CuGaO2 (Pna21), Al substituting for Ga, 25% Al by DFT-PBEsol → computed maximum gap around the Fermi energy 0.265 eV, computed energy gap between occupied and unoccupied states 0.265 eV [experiment: undoped CuGaO2 (Pna21): band gap 1.47 eV (powder, diffuse reflectance absorption edge)]
Sc3In2GaN6 (No. 164) by GW (G₀W₀@PBE) → computed maximum gap around the Fermi energy 1.402 eV, computed energy gap between occupied and unoccupied states 1.402 eV
Sr2SnO4 (No. 138), Pt atom occupying a Sn lattice site, site fraction 1/4 by r²SCAN+rVV10 → computed maximum gap around the Fermi energy 1.729 eV, computed energy gap between occupied and unoccupied states 1.729 eV [experiment: undoped Sr2SnO4 (Cmce): optical gap 4.6 eV (roughly, at an unstated temperature, by optical absorption)]
alpha-V2O5 (No. 59), As atom occupying an O lattice site (2-fold site), site fraction 1/20 by DD-PBE0 (remark: doubtful) → computed maximum gap around the Fermi energy 0.927 eV [experiment: undoped V2O5 (Pmmn): band gap 2.2 eV]
InAl2NAs2 (No. 119), neutral vacant As site, simulation box of 30 atoms by HLE16 → computed maximum gap around the Fermi energy 0.415 eV, computed energy gap between occupied and unoccupied states 0.415 eV
tavorite LiFeSO4F (No. 2), neutral vacant S site, simulation box of 32 atoms by HISS (remark: doubtful) → computed maximum gap around the Fermi energy 3.246 eV, computed energy gap between occupied and unoccupied states 3.246 eV
Ag2PbSnCl6 (No. 146) by DFT-HSE06 → computed maximum gap around the Fermi energy 4.055 eV, computed energy gap between occupied and unoccupied states 4.055 eV
RbAlPH (No. 186) by DD-RSH-CAM → computed maximum gap around the Fermi energy 3.573 eV, computed energy gap between occupied and unoccupied states 3.573 eV
α-UOF4 by HSEsol → computed maximum gap around the Fermi energy 4.964 eV, computed energy gap between occupied and unoccupied states 4.964 eV
Sc5CuS8 (No. 216) by DFT-HSE06 → computed maximum gap around the Fermi energy 2.108 eV, computed energy gap between occupied and unoccupied states 2.108 eV
Cd3SSe2 (No. 9) by DFT-PBEsol → computed maximum gap around the Fermi energy 0.629 eV, computed energy gap between occupied and unoccupied states 0.629 eV
Ga4Al3P4As3 (No. 8), neutral O interstitial defect, simulation box of 42 atoms by TASK → computed maximum gap around the Fermi energy 2.360 eV, computed energy gap between occupied and unoccupied states 2.360 eV
Y2CI2 (No. 166), N atom occupying a C lattice site, site fraction 1/7 by HSE06+D3(BJ) → computed maximum gap around the Fermi energy 1.004 eV, computed energy gap between occupied and unoccupied states 0.000 eV
cubic BaZrO3 (No. 221), Si atom occupying an O lattice site, x_Si = 8.33% by DFT-HSE06 (remark: doubtful) → computed maximum gap around the Fermi energy 1.317 eV [experiment: undoped BaZrO3 (Pm-3m): band gap 5.1 eV (powder, UV-vis diffuse reflectance)]
RbKAgP (No. 11), neutral Rb on the Ag site, simulation box of 32 atoms by DFT-HSE06 → computed maximum gap around the Fermi energy 1.357 eV, computed energy gap between occupied and unoccupied states 1.357 eV
Na2ScAgF6 (No. 146), H atom occupying a F lattice site (4-fold site), site fraction 1/24 by r²SCANh → computed maximum gap around the Fermi energy 4.485 eV, computed energy gap between occupied and unoccupied states 4.485 eV
Cd3Hg2ZnSbSe5 (No. 1), intermediate pair by DFT-HSE06 → computed maximum gap around the Fermi energy 0.860 eV, computed energy gap between occupied and unoccupied states 0.860 eV
YScCu2O4 (P-3m1) by DFT-HSE06 → computed maximum gap around the Fermi energy 3.757 eV, computed energy gap between occupied and unoccupied states 3.757 eV
Bi2Si3O8Br (No. 1), dopants far apart by DFT-HSE06 → computed maximum gap around the Fermi energy 2.604 eV, computed energy gap between occupied and unoccupied states 2.604 eV
Cd3SeTe2 (No. 115), Bi atom occupying a Te lattice site (site 2 of 3), site fraction 1/8 by DFT-HSE06 (remark: doubtful: the cell isn't fully relaxed) → computed maximum gap around the Fermi energy 0.555 eV, computed energy gap between occupied and unoccupied states 0.000 eV
Li2AgMnCl6 (No. 1), neutral native Cl interstitial, simulation box of 30 atoms by HISS → computed maximum gap around the Fermi energy 2.074 eV, computed energy gap between occupied and unoccupied states 1.042 eV, total magnetic moment per cell 11 Bohr magnetons, largest atomic spin magnetic moment 3.913 Bohr magnetons
CuMoO4-III (No. 2), F atom occupying an O lattice site (next to 1 Cu and 1 Mo), site fraction 1/16 by r²SCAN0 (remark: not the ground state; doubtful: the moment doesn't fit the electron count, so bands are partly filled on this k-mesh) → computed maximum gap around the Fermi energy 2.664 eV, computed energy gap between occupied and unoccupied states 0.000 eV, total magnetic moment per cell 2 Bohr magnetons, largest atomic spin magnetic moment 0.782 Bohr magnetons
Zn6S5Se (No. 5), neutral Se on the S site (site 3 of 3), simulation box of 36 atoms by DD-r²SCANH → computed maximum gap around the Fermi energy 3.530 eV, computed energy gap between occupied and unoccupied states 3.530 eV
Ag2AsOF5 (No. 44), N atom occupying an O lattice site, site fraction 1/4 by DFT-HSE06 → computed maximum gap around the Fermi energy 2.688 eV, computed energy gap between occupied and unoccupied states 2.688 eV, total magnetic moment per cell 1 Bohr magnetons, largest atomic spin magnetic moment 0.676 Bohr magnetons